Q: What does r2SCAN+rVV10 give for Bi₂SnO₄ in #14?
A: The volume is 17.0 Å^3/atom.

Q: What does r²SCAN give for Ti₂MnGe in #216?
A: The D_calc is 6.23 g/cc, the decomposition energy (negative if stable) is 239 meV atom⁻¹, the cohesive energy is 4.41 eV per atom and the density of states at the Fermi level is 0.80 per eV per atom.

Q: What does r²SCAN give for AgCuPdO₂ in #2?
A: The site magnetic moment (max.) is 0.56 Bohr magnetons, the net magnetization is 0.00 T, the Fermi-level spin polarization magnitude is 0.00 % and the energetic preference for ferromagnetism over the lowest-lying alternative ordering is -29.5 meV per magnetic atom.

Task: estimate the r²SCAN result for La2CuSiN4 in P4mm.
Answer: magnetization M 0.00 Bohr magnetons per atom

Task: estimate the r²SCAN result for Nb₃Ge₅ in #14.
Answer: magnetization M 0.00 Bohr magnetons per atom

Q: What does r²SCAN give for Al₇C in #148 (spin-paired calculation)?
A: The volume is 14.6 Å^3/atom.

Task: estimate the r²SCAN result for the Sr₂FeRuO₆(111) surface in #12.
Answer: surface energy 1.31 J/m2

Q: What does r²SCAN give for LaCo₂Ni₃ in #51?
A: The ΔE_f is -0.08 eV per atom.

Q: What does r²SCAN give for V6InSn in P4/mmm?
A: The volume is 15.7 Å^3/atom.

Q: What does r²SCAN give for Al₂VO₄ in #166?
A: The volume is 10.7 Å^3/atom.

Task: estimate the r²SCAN result for OsNbO₄ in #29.
Answer: ΔE_f -2.01 eV per atom

Task: estimate the r2SCAN+U result for Sr2CrOsO6 in P-3m1.
Answer: site magnetic moment (max.) 2.23 Bohr magnetons, net magnetization 0.00 T and energetic preference for ferromagnetism over the lowest-lying alternative ordering -290 meV per magnetic atom
In experiments on Sr2CrOsO6 (R-3), the ordered moment is 2.03 μB (for Cr, give or take 0.3, at 2 K, by neutron diffraction, on a powder). In experiments on Sr2CrOsO6 (R-3), the saturation moment per atom is 0.022 μB (polycrystal, 4.5 K, vibrating-sample magnetometry up to 35 T).

Q: What does r²SCAN give for BaSnMoO6 in P-1?
A: The volume is 15.2 Å^3/atom.

Task: estimate the r²SCAN result for RbLu(SO₄)₂ in #13.
Answer: volume 14.1 Å^3/atom

Q: What does r2SCAN+D4 give for Ge₂As₂Te₅ in #164?
A: The ΔE_f is -0.02 eV per atom.

Q: What does r²SCAN give for ScWGe₂ in #139?
A: The site magnetic moment (max.) is 0.38 Bohr magnetons, the net magnetization is 0.00 T, the Fermi-level spin polarization magnitude is 0.00 % and the energetic preference for ferromagnetism over the lowest-lying alternative ordering is -6 meV per magnetic atom.

Task: estimate the HSE result for germanium(IV) sulfide (GeS₂) in #82.
Answer: magnetization M 0.00 Bohr magnetons per atom

Task: estimate the r²SCAN result for Zn₅O₄ in #156.
Answer: D_calc 5.84 g/cc, decomposition energy (negative if stable) 30 meV atom⁻¹, cohesive energy 3.50 eV per atom and density of states at the Fermi level 0.05 per eV per atom

Task: estimate the r²SCAN result for Lu₂MoO₅ in #2.
Answer: magnetization M 0.02 Bohr magnetons per atom

Q: What does r2SCAN+U give for Na₂CuO₂ in #71?
A: The D_calc is 3.62 g/cc and the decomposition energy (negative if stable) is 16 meV atom⁻¹.

Task: estimate the r²SCAN result for LaCe₂H₆ in #71.
Answer: volume 14.5 Å^3/atom

Q: What does r²SCAN give for YAg₃PdO₄ in #1?
A: The ΔE_f is -1.21 eV per atom.

Q: What does r2SCAN+rVV10 give for the CdIn₂SnAs₄(114) surface in #82?
A: The surface energy is 0.78 J/m2.

Q: What does r²SCAN give for Sm₄EuNi₃C in #63?
A: The ΔE_f is -0.23 eV per atom.

Q: What does r²SCAN give for LiBa₃RuNb₄O₁₅ in #26 (remark: the magnetic order is undecided)?
A: The site magnetic moment (max.) is 0.61 Bohr magnetons, the net magnetization is 0.04 T, the Fermi-level spin polarization magnitude is 99 % and the energetic preference for ferromagnetism over the lowest-lying alternative ordering is 0.0 meV per magnetic atom.

Task: estimate the r2SCAN+rVV10 result for SiB₂O₅ in #152.
Answer: D_calc 2.49 g/cc, decomposition energy (negative if stable) 33 meV atom⁻¹ and cohesive energy 6.68 eV per atom

Q: What does r²SCAN give for SrMg2O3 in Cmcm?
A: The volume is 12.6 Å^3/atom.

Task: estimate the r²SCAN result for Li2CuF6 in P42/mnm.
Answer: D_calc 3.47 g/cc, decomposition energy (negative if stable) 26 meV atom⁻¹ and cohesive energy 3.52 eV per atom

Q: What does r2SCAN+U give for the Lu₃CuO₆(111) surface in #73?
A: The IP is 6.12 eV.

Task: estimate the r2SCAN+rVV10 result for Bi2IrO5 in P1.
Answer: magnetization M 0.00 Bohr magnetons per atom

Q: What does r2SCAN+rVV10 give for RuIr₂O₇ in #18?
A: The ΔE_f is -0.96 eV per atom.

Task: estimate the r2SCAN+rVV10 result for Co₂PtS₃ in #164.
Answer: D_calc 7.42 g/cc, decomposition energy (negative if stable) 122 meV atom⁻¹, cohesive energy 4.61 eV per atom and density of states at the Fermi level 0.29 per eV per atom